Lattice constant c, by material and method

melilite-type K2CoV2O7. Calculations give 5.718 Å with PBE+U and 5.575 Å with r2SCAN. Measurements give 5.573 Å (powder X-ray diffraction).

B4Si (R-3m). Calculations give 12.25 Å with LDA and 12.5 Å with r2SCAN. In the lab it is 12.736 Å and 12.69 Å (boron-carbide type, 300 K, X-ray diffraction).

CaZnSn (P63mc). Calculations give 7.577 Å with r2SCAN. In the lab it is 7.643 Å and 7.628 Å (diffraction).

Co3InSnS2 (R-3m). Calculations give 13.63 Å with PBE and 13.4 Å with PBEsol. Experiment gives 13.505 Å (rhombohedral).

SrMnGe (P4/nmm). Calculations give 9.024 Å with PBEsol. In the lab it is 7.52 Å (diffraction) and 7.518 Å (diffraction).

rutile-type PdF2 (P42/mnm). Calculations give 3.46 Å with PBEsol and 3.57 Å with r2SCAN. In the lab it is 3.387 Å (rutile type) and 3.367 Å (diffraction).

La2TeI2 (R-3m). Calculations give 32.58 Å with PBE+D3(BJ). Experiment gives 32.526 Å (X-ray powder diffraction).

SrFI (P4/nmm). Calculations give 8.751 Å with PBE+D3(BJ), 8.842 Å with PBEsol and 9.973 Å with PBE. Experiment gives 8.833 Å (PbFCl type).